{"formula": "zinc blende SiGe", "case": "(001)-plane biaxial strain: -1.6%", "xc": "DFT-PBEsol", "volume [Å³/atom]": 20.8}
{"formula": "Sr2AlTaO6", "sg": "#123", "xc": "PW91", "volume [Å³/atom]": 12.4}
{"formula": "SrPd2As2", "sg": "#123", "xc": "PBE+U", "volume [Å³/atom]": 20.7}
{"formula": "zinc-blende ScN", "sg": "F-43m", "experimental value": "ScN (Fm-3m): volume 11.46 Å³/atom (diffraction)", "xc": "PET-MAD-S 1.6 (machine-learned potential)", "volume [Å³/atom]": 14.4}
{"formula": "Bi2Mn2O3Se2", "sg": "#139", "xc": "PET-OMat-S (machine-learned potential)", "remark": "not the ground state", "volume [Å³/atom]": 17.9}
{"formula": "BaTiO2S", "sg": "#25", "case": "(010)-plane biaxial strain: -0.8%", "xc": "MACE-MPA-0+D3(BJ) (machine-learned potential)", "volume [Å³/atom]": 17.3}
{"formula": "BiSbSeTe2", "sg": "Cm", "case": "+1.5% biaxial strain in the (001) plane", "xc": "PBE+D3(BJ)", "volume [Å³/atom]": 31.1}
{"formula": "trigonal LiNbO3", "case": "uniaxial [1-100] strain of -1%", "experimental value": "unstrained LiNbO3 (R3c): volume 10.63 Å³/atom (293 K, diffraction)", "xc": "MACE-MPA-0+D3(BJ) (machine-learned potential)", "volume [Å³/atom]": 10.8}
{"formula": "WMoN2", "sg": "Imm2", "case": "+0.5% uniaxial strain along [100]", "xc": "SevenNet-l3i5 (machine-learned potential)", "volume [Å³/atom]": 10.3}
{"formula": "HfTi7Si8", "sg": "#8", "case": "uniaxial [010] strain of -0.8%", "xc": "PET-OMat-S (machine-learned potential)", "volume [Å³/atom]": 15.2}
{"formula": "SnSi5C6", "sg": "#156", "xc": "MACE-MPA-0 (machine-learned potential)", "volume [Å³/atom]": 11.4}
{"formula": "spinel MgGa2O4", "sg": "Fd-3m", "case": "-2% biaxial strain in the (001) plane", "xc": "DFT-PBE", "volume [Å³/atom]": 10.6}